r2SCAN gives intermetallic Ba4MgAu5 [P21/m, no. 11] a formation energy of -0.73 eV/atom.

r2SCAN predicts that Hf4Ta2PbB8Bi [Imm2, no. 44] has a formation energy of -0.77 eV/atom.

r2SCAN gives Ta3BeB5 [R32] a formation energy of -0.72 eV/atom.

r²SCAN+rVV10 gives cesium tantalum telluride (CsTa8Te12) [P-1, no. 2] a formation energy of -0.48 eV/atom.

r2SCAN predicts that CrB-type HfAl [Cmcm] has a formation energy of -0.46 eV/atom. When it is measured, the formation enthalpy is -79.79 kJ/mol (direct synthesis calorimetry).

r²SCANh gives NaMg7Zn15GaN16 [P3m1, no. 156] a formation energy of -0.32 eV/atom.

HSE06 predicts that Ga24NbB7N32 [P1, no. 1] has a formation energy of -0.53 eV/atom.

r2SCAN gives Ag3Po2 [Immm, no. 71] a formation energy of 0.08 eV/atom.

HSE06 predicts that lanthanum bismuth aluminum oxide (LaBiAl2O6) [Pmc21, no. 26] has a formation energy of -2.75 eV/atom.

r2SCAN gives zinc zirconium nitride (ZnZr4N3) [P63/mmc, no. 194] a formation energy of -1.50 eV/atom.

HSE06+D3 gives BiGaF8 [P-1] a formation energy of -2.19 eV/atom.

r²SCAN+rVV10 predicts that GeSi11C12 [Pmc21, no. 26] has a formation energy of -0.26 eV/atom.

r²SCAN+rVV10 gives rubidium lanthanum indium telluride (RbLa4InTe4) [P2/m, no. 10] a formation energy of -1.52 eV/atom.

r²SCAN+U gives Ba7CaCu4Ir4O24 [P2, no. 3] a formation energy of -1.87 eV/atom.

r2SCAN gives KNaBa4C12H7 [P3m1, no. 156] a formation energy of -0.29 eV/atom.

r2SCAN gives ruthenium titanium silicide (Ru2TiSi) [Fm-3m, no. 225] a formation energy of -0.97 eV/atom.

r²SCAN+U+rVV10 predicts that Cu2CdO4 [I41/a] has a formation energy of -0.86 eV/atom.

r2SCAN predicts that AgInZrF8 [Cc] has a formation energy of -3.06 eV/atom.

r2SCAN gives KBa7V4O16TeI [P1, no. 1] a formation energy of -2.92 eV/atom.

r²SCANh predicts that Cd2Zn2AsPI2 [Pc, no. 7] has a formation energy of -0.45 eV/atom.

r²SCAN+rVV10 gives gallium aluminum antimonide (Ga6Al7Sb13) [R3, no. 146] a formation energy of -0.22 eV/atom.

r²SCAN+U predicts that LiCuWO4 [R-3] has a formation energy of -1.85 eV/atom.

r2SCAN predicts that yttrium tungsten boride (YWB4) [Pbam, no. 55] has a formation energy of -0.64 eV/atom.

r2SCAN gives cesium titanium oxide (CsTi3O6) [C2/m, no. 12] a formation energy of -3.13 eV/atom.